1. Zn3HgMg2Te6 (space group No. 156), Br_Te defect (site 1 of 6), on 1 of 18 sublattice sites: LDA calculated gap between filled and empty levels 0.000 eV
2. delafossite PdRhO2: MS-PBEl calculated band gap 0.00 eV [observed: band gap = 0 eV (metallic, no gap)]
3. Zn2SiGeP3Sb (space group P1): HSE06 calculated band gap 1.54 eV
4. Cs2Li4AsSb (space group Pmm2), Pt substituting for Li (next to 1 As, 3 Li and 2 Sb), 1 in 16: SOGGA substitution energy 0.93 eV
5. Ag3Zn4Al2 (space group C2/m), neutral Zn vacancy (next to 6 Ag, 2 Al and 4 Zn), 36-atom cell, from the pure elements: LDA (remark: doubtful: it includes the strain energy of another functional's geometry) formation energy 0.78 eV
6. PrLiGe(10-10) (space group No. 189), 6.2 Å thick: PBEsol calculated band gap 0.00 eV
7. ordered W1.5Mo1.5Al (space group No. 155), Ge_Al defect, on 1 of 8 sublattice sites: HSE06 substitution energy 0.37 eV
8. RuPt (space group P-6m2), (11-20) surface, 5.5 Å film: LDA work function 5.26 eV
9. CuCo3Nb2 (space group No. 166), V_Cu^{0} defect, supercell size: 24 atoms, reference: pure elements: PBEsol formation energy 1.72 eV
10. Pd12AgSn3 (space group P4/mmm), Cd substituting for Sn (site 1 of 2), 1 in 6: HSE06 substitution energy 1.06 eV
11. AlZn4Ti5 (space group No. 123): r²SCAN magnetic moment 0.48 μB/atom
12. AuSbTe (space group No. 15): HSE06 volume 28.3 Å³/atom
13. In5Hf4Mg(101) (space group No. 123), 6.1 Å thick: r²SCAN density of states within about 0.2 eV of the Fermi level 1.006 states/eV per atom
14. CaLaPt4In2 (space group P-6m2), Ag substituting for Pt (next to 3 Ca, 3 In, 1 La and 4 Pt), 1 in 16: MACE-MPA-0 (machine-learned potential) substitution energy 0.66 eV
15. A15 Mo3Al (space group Pm-3n), Sn substituting for Al, 1 in 8: r²SCAN substitution energy 1.26 eV
16. Cd5Mg3S6Se2 (space group No. 8), Mg_i^{0} defect, calculated in a cell of 32 atoms: vdW-DF2 calculated widest gap near the Fermi level 0.945 eV, calculated gap between filled and empty levels 0.945 eV
17. Ta3C2 (space group R-3m), Sc substituting for Ta (6-fold site), 1 in 21: HISS density of states within about 0.4 eV of the Fermi level 0.229 states/eV per atom
18. Hf2Ta2SSe7 (space group P3m1), Sc substituting for Ta (next to 3 S and 3 Se), 1 in 6: rev-vdW-DF2 density of states within about 0.4 eV of the Fermi level 0.329 states/eV per atom
19. AlInCu2O4 (space group No. 51), Cu_In^{0} defect, calculated in a cell of 32 atoms: AK13 net spin moment of the cell 2 μB, largest spin moment on one atom 0.730 μB
20. ordered Ag3Ga0.5Al0.5 (space group No. 123), O_i^{0} defect, supercell size: 32 atoms, reference: pure elements: HSE06 (remark: doubtful: it includes the strain energy of another functional's geometry) formation energy -1.04 eV
21. ZnTe (space group F-43m), (110) surface, 8.6 Å film: r²SCAN mean distance to the nearest neighbour 2.598 Å, distance between the film's outermost nuclei 6.908 Å, shortest distance between two atoms 2.589 Å
22. YIr3 (space group C2/m), neutral H interstitial, 36-atom cell, Y-rich: r²SCAN formation energy 0.32 eV
23. NbNaRb2OF5 (space group No. 107), V_F^{0} defect (4-fold site), calculated in a cell of 30 atoms: HSEsol (remark: doubtful: the average over energy may be far from the value at the Fermi level itself, and can even change the other way) density of states within about 0.4 eV of the Fermi level 0.206 states/eV per atom
24. La3NTe3 (space group No. 12), C_N defect, on 1 of 4 sublattice sites: r2SCAN+D3(BJ)-ATM calculated widest gap near the Fermi level 0.797 eV, calculated gap between filled and empty levels 0.295 eV
25. Ni3CuPtNb (space group No. 160): PBEsol energy of mixing from NbPtCu4 and NbPtNi4 in the F-43m structure -1.669 meV/atom
26. Ni3Rh2(10-11) (space group No. 166), 8.9 Å thick: HSE06 (remark: doubtful: it includes the strain energy of another functional's geometry) surface energy 2.12 J/m2
27. MoTiW2Te8 (space group No. 25), Te_W^{0} defect (site 1 of 2), calculated in a cell of 24 atoms: r2SCAN+rVV10 mean outward shift of the defect site's first shell of neighbours 0.306 Å, largest shift of a host atom 0.695 Å
28. ScSe (space group No. 187), S_Se defect, on 1 of 18 sublattice sites: HSE06 substitution energy -0.35 eV
29. CaPd6In6 (space group C2/m), neutral Pd-on-In antisite (14-fold site), 26-atom cell, from the pure elements: r²SCAN formation energy 0.55 eV
30. WTaGe (space group No. 157), Zr_Ta defect, on 1 of 9 sublattice sites: r²SCAN substitution energy -0.74 eV
31. coesite (SiO2), H_O defect (site 2 of 5), on 1 of 16 sublattice sites: WC net spin moment of the cell 1 μB, largest spin moment on one atom 0.210 μB
32. ScAuAg (space group I4mm), (110) surface, 12.4 Å film: HSE06 calculated band gap 0.00 eV